First-principles data

Q: What does PBEsol give for Hf2RuCu (P4/mmm) (remark: without LO-TO splitting)?
A: The top optical phonon is 182 cm⁻¹.

Q: What does PBEsol give for NaYO2 (sodium yttrium oxide) (P6_3/mmc) (uniaxial [11-20] strain of +2%, laterally clamped) (remark: without LO-TO splitting)?
A: The top optical phonon is 508 cm⁻¹.

Task: estimate the HSE06 result for LaIr2 (Fd-3m) (on the lattice of NdIr2) (remark: without LO-TO splitting).
Answer: top optical phonon 205 cm⁻¹

Q: What does r2SCAN give for CdZnS2 (Pmn21) (remark: without LO-TO splitting)?
A: The top optical phonon is 322 cm⁻¹.

Q: What does PBEsol give for ordered Sc0.5Al0.5N (P4/mmm) (pressure: 1.5 GPa) (remark: without LO-TO splitting)?
A: The top optical phonon is 637 cm⁻¹.

Q: What does HSE06+D3 give for NaH2N (P-42_1m) ((001) biaxial strain, ε = -0.5%) (remark: without LO-TO splitting)?
A: The top optical phonon is 3443 cm⁻¹.
In the lab, unstrained NaH2N (Fddd) shows a highest zone-centre phonon of 3258 cm⁻¹ (powder, 295 K, Raman spectroscopy).

Task: estimate the PBEsol result for Ni3Al (trinickel aluminide) (I4/mmm) (remark: without LO-TO splitting).
Answer: top optical phonon 347 cm⁻¹

Task: estimate the MEAM (force field) result for CoPt3 (Pm-3m) (remark: without LO-TO splitting).
Answer: top optical phonon 208 cm⁻¹

Task: estimate the MACE-MPA-0 (machine-learned potential) result for α-Ti (P63/mmc) (-1% uniaxial strain along [11-20]) (remark: without LO-TO splitting).
Answer: top optical phonon 116 cm⁻¹

Task: estimate the r2SCAN result for MgInZr8Cu2 (I4/mmm) (remark: without LO-TO splitting).
Answer: top optical phonon 255 cm⁻¹

Task: estimate the WC result for Rb2CdCl2Br2 (I4/mmm) (remark: without LO-TO splitting).
Answer: top optical phonon 241 cm⁻¹

Q: What does r2SCAN give for rock-salt zirconium(IV) carbide (+3% equibiaxial strain in (110), other strain components zero) (remark: without LO-TO splitting)?
A: The top optical phonon is 375 cm⁻¹.
Measurements on unstrained ZrC (Fm-3m) find a zone-centre TO phonon of 13 THz (zone-centre optical mode, TO and LO not distinguished).

Q: What does CHGNet 0.3.0 (machine-learned potential) give for WNi4 (I4/m) (uniaxial [100] strain of +1%) (remark: without LO-TO splitting)?
A: The top optical phonon is 216 cm⁻¹.

Q: What does PBEsol give for Sr2Mg3O5 (Immm) (remark: without LO-TO splitting)?
A: The top optical phonon is 595 cm⁻¹.

Q: What does rVV10 give for ZrSn2S3Se3 (P3m1) (remark: without LO-TO splitting)?
A: The top optical phonon is 306 cm⁻¹.

Q: What does MACE-MPA-0 (machine-learned potential) give for Hf2S (dihafnium sulfide) (P6_3/mmc) (remark: without LO-TO splitting)?
A: The top optical phonon is 277 cm⁻¹.